formula  symmetry  theory  average volume per atom [Å3/atom]  measured
Ga8Ni6Mg  R-3, No. 148  SevenNet-l3i5 (machine-learned potential)  14.3  -
HgCdSiSe4  I-4, No. 82  PBEsol  25.4  -
In4Al3N7  Imm2  PET-OMAD-S (machine-learned potential)  13.1  -
Mo4WCr7V2Ta2  I-42m, No. 121  MACE-MPA-0 (machine-learned potential)  14.2  -
Ba3In2BiSb3  Cm  PBEsol  35.8  -
WReSn2S6Se2  Cm, No. 8  rev-vdW-DF2  21.3  -
BiSc3SbTe  C2, No. 5  MACE-MPA-0 (machine-learned potential)  26.2  -
Bi2Ba4S  I4/mmm, No. 139  r2SCAN  45.1  -
NiMg6O8  Fm-3m, No. 225  HSE12  9.5  -
orthorhombic YLaO3  Pnma, No. 62  PBEsol  14.9  -
Ti5Zn4Al  P4/mmm  PET-OMat-S (machine-learned potential)  15.7  -
SrCO3  Ama2, No. 40  HSE06  14.4  SrCO3 (Pnma): volume = 12.76 Å³/atom (diffraction)